Compound, Symmetry, Case, Functional, Remark, Result, experiment
ordered SrHf0.5Ti0.5O3, "P4/mmm, tetragonal", -, revPBE, doubtful: it includes the strain energy of another functional's geometry, formation enthalpy -3.03 eV atom⁻¹, -
Sc2H3P3O9, P63/m, -, r2SCAN+D3(BJ)-ATM, without LO-TO splitting, highest optical phonon frequency at Γ 2520 1/cm, -
SbBN2, "C2/m, monoclinic", -, rVV10, -, average volume per atom 14.1 Å³ per atom, -
Cu2CdSnO4, "P-3m1, trigonal", -, PBEsol, -, calculated band gap Eg 0.00 eV, -
Ge3Si, P-3m1, -, GFN1-xTB (tight binding), -, average volume per atom 23.7 Å³ per atom, -
Ba3ZrTi2O9, "Amm2, orthorhombic", -, PBEsol, doubtful: it includes the strain energy of another functional's geometry, formation enthalpy -3.23 eV atom⁻¹, -
Ga3Al, P4/mmm, -, PBE, -, lowest optical phonon frequency at Γ (imaginary shown as negative) 29.63 1/cm, -
FeCoAs2, Pmn21, +1.2% biaxial strain in the (001) plane, PBEsol, -, total energy per atom referenced to zero strain 3.794 meV/atom; half-trace of the in-plane stress tensor (compression negative) 3.990 GPa, -
VO2(R), -, -, PBE, -, density of states within about 0.2 eV of the Fermi energy 0.461 states/eV per atom; spin polarization near the Fermi level 97.66 %; largest atomic spin magnetic moment 1.181 μ_B, -
GdS, Fm-3m, "+3% biaxial strain in the (11-20) plane, other dimensions held", PBEsol, doubtful, density of states within about 0.4 eV of the Fermi energy 1.045 states/eV per atom, -
ordered Ga0.5Al0.5N, "Pm, monoclinic", -, PBEsol, -, minimum first-shell coordination distance d_min of Ga 1.934 Å; maximum first-shell Ga–neighbour separation r_max 1.959 Å, -
IrRhPt6, "P-6m2, hexagonal", -3.6% biaxial strain in the (0001) plane, r2SCAN, -, length of lattice vector a 5.267 Å; lattice constant c 4.820 Å; density 21.01 g/cc; ⟨dNN⟩ 2.626 Å; minimum first-shell coordination distance d_min of Rh 2.634 Å; maximum first-shell Rh–neighbour separation r_max 2.848 Å, -
Al3Nb3N8, "P-6, hexagonal", -, LDA, -, density 4.154 g/cc; ⟨dNN⟩ 1.850 Å; length of lattice vector a 8.200 Å; lattice constant c 3.239 Å, -
MgZn5O6, "P3m1, trigonal", -, revPBE+D3(BJ), -, calculated smallest valence-to-conduction band gap at the same k-point 1.065 eV, -
Si2CGe, "Cm, monoclinic", -, revTPSS, -, density of states within about 0.2 eV of the Fermi energy 0.117 states/eV per atom, -
MnCdSeTe, "P3m1, trigonal", -, PBE, -, formation enthalpy -0.23 eV atom⁻¹, -
Zr2Nb2MoC5, "R-3m, rhombohedral", +1.5% biaxial strain in the (11-20) plane, MACE-MPA-0 (machine-learned potential), -, average volume per atom 12.2 Å³ per atom, -
Au2AlSn, "P-6m2, hexagonal", -0.75% uniaxial strain along [0001], PBEsol, -, density of states within about 0.2 eV of the Fermi energy 0.285 states/eV per atom; avg. Fermi velocity vF 10.76 10⁵ m/s, -
HfTiSi2, P21/m, +2% uniaxial strain along [010], r2SCAN, -, density of states within about 0.2 eV of the Fermi energy 0.227 states/eV per atom, -
zincblende CdS, "F-43m, cubic", -, HSE06, -, calculated band gap Eg 2.08 eV, "band gap = 2.42 eV (sphalerite, 298 K)"
FeCoMnNi, "Pmmm, orthorhombic", -2% uniaxial strain along [100], PBEsol, -, average volume per atom 10.3 Å³ per atom, -
cubic SrTiO3, "Pm-3m, cubic", -, revPBE, -, ΔE (vs. P63/mmc phase) -36.10 meV/atom, -
arsenopyrite (FeAsS), -, -4.5% biaxial strain in the (100) plane, LDA, doubtful, harmonic average of the effective mass of holes over crystal directions 1.479 m_0; total energy per atom referenced to zero strain 89.47 meV/atom; half-trace of the in-plane stress tensor (compression negative) -25.06 GPa, -
antifluorite Cu2Se, "Fm-3m, cubic", -, PBE, -, average volume per atom 16.7 Å³ per atom, Cu2Se (F-43m): volume = 16.60 Å³/atom (diffraction)